Calculations on the (100) La2Ni2Ga surface (space group Cmmm, No. 65) (9.8 Å film) with r2SCAN yield a specific surface energy of 1.16 J/m².
Calculations on a Ga-for-B substitution in cubic boron nitride (1 in 27) with r2SCAN yield a lattice parameter along the a axis of 3.651 angstrom, a mean dopant-site bond length (CN = 4) of 1.786 angstrom and a lattice volume change on a per-atom basis of 3.172 %.
Calculations on a neutral vacant Mo site in MoMn2Co (space group Fm-3m, No. 225) (32-atom cell, from the pure elements) with PBEsol (remark: doubtful) yield an energy of formation of 2.23 eV.
Calculations on the neutral Li interstitial in HgBa2CuO4 (space group P4/mmm, No. 123) (32-atom cell) with vdW-DF-cx yield a DOS near EF (about ±0.4 eV) of 0.266 states/eV per atom.
Calculations on Ga2Al3As3Sb2 (space group Imm2) with r2SCAN+SOC yield a theoretical E_gap of 0.94 eV.
Calculations on a two-dimensional (2D) nanosheet of HfVS2Se2 (space group Cm, No. 8) (1 layer) with LDA yield a net magnetization of 0.18 μB/atom.
Calculations on CsKMnCl4Br2 (space group I-4m2, No. 119) with TM yield an average electron effective mass of 0.76 mₑ.
Calculations on Co2PtNi3 (space group R-3m) with PBEsol yield a B0 of 242 GPa.
Calculations on La5Au (space group P4/mmm, No. 123) with SevenNet-0 (machine-learned potential) yield a G_VRH of 4.84 GPa, an E_Hill of 13.86 GPa, a second-order elastic constant C11 of 44.65 GPa, a second-order elastic constant C12 of 31.68 GPa, a second-order elastic constant C13 of 28.77 GPa and a second-order elastic constant C33 of 34.92 GPa.
Calculations on an As-for-Bi substitution in La2Sc2Bi2P (space group I4/mmm, No. 139) (1 in 10) with HSE06 yield a DOS near EF (about ±0.4 eV) of 0.659 states/eV per atom.
Calculations on an In-for-Mg substitution in MgYNiCu (space group F-43m, No. 216) (1 in 8) with PBEsol yield a DOS near EF (about ±0.4 eV) of 0.662 states/eV per atom.
Calculations on the (010) surface of Ni2Zr3Ge4 (space group C2/m) (6.0 Å film) with HSE06 yield a DOS near EF (about ±0.2 eV) of 0.418 states/eV per atom.
With PBEsol, we obtain for Hg3Se2Te (space group Cc, No. 9) a G_VRH of 14.01 GPa, an E_Hill of 38.29 GPa, a νH of 0.367, a speed of sound (longitudinal, polycrystalline) of 2.880 km s⁻¹, an aggregate shear-wave velocity VS of 1.322 km s⁻¹ and a Debye temperature (elastic) of 141.7 K.
Calculations on a neutral Hf vacancy in Hf2Pt2AlSb (space group Fdd2) (24-atom cell) with GAM yield a max. atomic spin moment ms of 0.001 Bohr magnetons.
Calculations on the (110) FeCo5Al4 surface (space group P4/mmm, No. 123) (8.0 Å film) with r2SCAN yield a net magnetization of 0.70 μB/atom.
Experiment gives ZnWO4 (P2/c) a = 4.689 Å (single crystal, 293 K, single-crystal X-ray diffraction, on the paper's own axes). With HSE06, we obtain for monoclinic zinc tungsten oxide a lattice parameter along the a axis of 4.696 angstrom, a b of 5.748 angstrom and a unit-cell parameter c of 4.910 angstrom.
Calculations on the (001) Ta5Ru6Cu surface (space group Immm, No. 71) (6.6 Å film) with vdW-DF2 yield a DOS near EF (about ±0.2 eV) of 0.921 states/eV per atom.
As measured, CdSe (wurtzite, P63mc) has an ionisation energy of 6.62 eV ((110) face, photothreshold). Calculations on the (110) sphalerite-type cadmium(II) selenide surface (6.5 Å film) with r2SCAN yield a valence band maximum below the vacuum level of 5.88 eV.
With HSE06, we obtain for the (001) surface of Ca3Cu4Ga4 (space group I-43m) (11.1 Å film) (remark: doubtful: it includes the strain energy of another functional's geometry) a specific surface energy of 1.23 J/m².
Calculations on a Pb-for-In substitution (next to 3 As and 1 Sb) in In4Ga4As5Sb3 (space group Amm2, No. 38) (25% Pb) with HSE06 yield a theoretical HOMO-LUMO gap of 0.000 eV.
Calculations on Fe4PdNi7 (space group P-1, No. 2) with PBEsol yield a B0 of 212 GPa.
With WC, we obtain for the (100) TiPtSi2 surface (space group Pmn2_1, No. 31) (10.0 Å film) a work function of 4.41 eV.
Calculations on the (10-10) Sc3NiAu2 surface (space group P-3m1, No. 164) (4.0 Å film) with HSEsol (remark: doubtful: it includes the strain energy of another functional's geometry) yield a specific surface energy of 1.44 J/m².
Calculations on Zr substituting for Ti in TiNiAl5 (space group R3m) (1 in 4) with PBEsol yield a substitution energy of 0.22 eV.